Calculated properties

PBEsol run on Ti2WPt3 (space group P3m1), at 9 GPa (remark: doubtful: the average over energy may be far from the value at the Fermi level itself, and can even change the other way) finished: density of states within about 0.2 eV of the Fermi level = 1.080 states/eV per atom
LDA run on SnIn2GeP4 (space group Fmm2, orthorhombic) finished: density of states within about 0.2 eV of the Fermi level = 0.121 states/eV per atom
MACE-MPA-0 (machine-learned potential) run on NbRuFeIn (space group F-43m), +3% biaxial strain in the (001) plane finished: volume = 16.2 Å³/atom
WC run on RuTiTaO6 (space group P42nm, tetragonal) finished: calculated band gap = 0.00 eV
SCAN run on FeSe4 (space group C2/m, monoclinic), cell parameters taken from RuSe4 (remark: doubtful: the average over energy may be far from the value at the Fermi level itself, and can even change the other way) finished: density of states within about 0.2 eV of the Fermi level = 0.168 states/eV per atom
PET-OMAD-S+D3(BJ) (machine-learned potential) run on K3BiAs6Se12 (space group P-3), +2% uniaxial strain along [1-100], other dimensions held finished: energy relative to the unstrained cell = 1.598 meV/atom, uniaxial stress, positive in tension = 0.980 GPa
LDA run on UFe4Al8 (space group I4/mmm, tetragonal) finished: density of states within about 0.4 eV of the Fermi level = 1.037 states/eV per atom, spin polarisation near the Fermi level = 20.18 %, largest spin moment on one atom = 1.113 μB [experiment: ordered moment 1.08 μB (single crystal, for Fe, 4.2 K, single-crystal neutron diffraction)]
GLLB-SC run on C10H6Tl2F4N4 (space group C2/m, monoclinic) (remark: doubtful) finished: hole mass (harmonic mean over directions) = 2.890 m_e
HSE06 run on Hf3V2Se9Te (space group P3m1, trigonal) (remark: doubtful: it includes the strain energy of another functional's geometry) finished: formation energy = -1.21 eV/atom
r2SCAN+D3(BJ) run on ZrVS2Se2 (space group P-6m2, hexagonal) finished: elastic constant C13 = 17.82 GPa, elastic constant C33 = 46.28 GPa, elastic constant C44 = 5.68 GPa, largest spin moment on one atom = 1.255 μB, Poisson's ratio (Hill average) = 0.315
PBEsol run on Mg4CoCu3 (space group P4/mmm) finished: density of states within about 0.2 eV of the Fermi level = 0.450 states/eV per atom, spin polarisation near the Fermi level = -19.63 %, shear modulus (Hill average) = 41.68 GPa, Young's modulus (Hill average) = 106.6 GPa, elastic constant C11 = 161.8 GPa, elastic constant C12 = 12.97 GPa
PBEsol run on L10 FePd finished: density of states within about 0.2 eV of the Fermi level = 0.639 states/eV per atom, mean Fermi velocity = 4.736 10⁵ m/s, spin polarisation near the Fermi level = -57.52 %, largest spin moment on one atom = 2.945 μB, energy relative to the CsCl type structure = -137.1 meV/atom [experiment: ordered moment 3.01 μB (for Fe, extrapolated from room temperature to 0 K, by neutron diffraction)]
HSE06@PBE run on TlSe-type TlInS2 finished: calculated band gap = 1.42 eV [experiment: TlInS2 (layered, C2/c): band gap 2.28 eV (fundamental absorption edge)]
PET-OMAD-S (machine-learned potential) run on Mg3N2 (space group P63/mmc, hexagonal) finished: shear modulus (Hill average) = 73.20 GPa, Young's modulus (Hill average) = 180.2 GPa, elastic constant C11 = 210.5 GPa, elastic constant C12 = 92.16 GPa, elastic constant C13 = 48.67 GPa, elastic constant C33 = 209.0 GPa
r²SCAN run on Cu4InSn2Sb (space group Pmm2) finished: formation energy = 0.08 eV/atom
AM05 run on InAlPAs (space group Pmm2, orthorhombic), P = 1.5 GPa finished: hole mass (harmonic mean over directions) = 0.199 m_e
r²SCAN run on V2Nb2CN (space group P3m1, trigonal) finished: density = 7.051 g/cm³, mean distance to the nearest neighbour = 2.078 Å, lattice constant a = 3.015 Å, lattice constant c = 9.385 Å, mean distance from the V site to its 3 nearest neighbours = 2.030 Å
r²SCAN run on Ti2Nb2CrN5 (space group R-3m, rhombohedral), R-3m-type order, 43% pairs of dissimilar atoms finished: magnetic moment = 0.26 μB/atom
AM05 run on Ba2Cu2Cd2S5 (space group C2/m, monoclinic) (remark: doubtful: it includes the strain energy of another functional's geometry) finished: formation energy = -0.99 eV/atom
r2SCAN+rVV10 run on AlB4N3P2 (space group Fmm2) finished: calculated band gap = 1.02 eV
MACE-MPA-0 (machine-learned potential) run on BaCa2Cu2Si2 (space group R-3m, rhombohedral) (remark: without LO-TO splitting) finished: highest zone-center phonon = 210 cm-1
r²SCAN run on Cu2HgSnSe4 (space group Amm2, orthorhombic) finished: density of states within about 0.4 eV of the Fermi level = 0.294 states/eV per atom, energy relative to the I-42m order = 51.42 meV/atom
MACE-MPA-0 (machine-learned potential) run on Al5Pt4Mn (space group P4/mmm, tetragonal) finished: volume = 14.2 Å³/atom
rSCAN run on LuFeNSe (space group P4/mmm, tetragonal) (remark: not the ground state) finished: magnetic moment = 0.91 μB/atom
PBEsol+SOC run on C6H23N3NiO7Te (space group P-1, triclinic) (remark: doubtful) finished: hole mass (harmonic mean over directions) = 7.676 m_e
PET-OMat-S (machine-learned potential) run on CoPtNi2Si4 (space group I4mm, tetragonal) (remark: without LO-TO splitting) finished: highest zone-center phonon = 441 cm-1
PBEsol run on NiCoSn4 (space group I422, tetragonal) finished: formation energy = -0.18 eV/atom
sX-LDA run on PbMoF6 (space group P312, trigonal), -3% uniaxial strain parallel to [0001] finished: calculated band gap = 2.12 eV
PBEsol run on orthorhombic LaTiO3 (space group Pnma, orthorhombic), -1.6% uniaxial strain parallel to [001] finished: density of states within about 0.4 eV of the Fermi level = 0.449 states/eV per atom, energy relative to the unstrained cell = 1.616 meV/atom, uniaxial stress, positive in tension = -2.630 GPa
PBEsol run on CdZn3S3Se (space group P3m1, trigonal) finished: lowest optical phonon at the zone centre (negative if imaginary) = 35.01 cm⁻¹
TASK run on HgS (space group R3m, rhombohedral) finished: electron effective mass = 0.04 m_e [experiment: HgS (zinc blende, F-43m): electron mass 0.05 m_e]
HSE06 run on CO2 (space group Pbcn, orthorhombic) finished: calculated smallest direct gap = 8.472 eV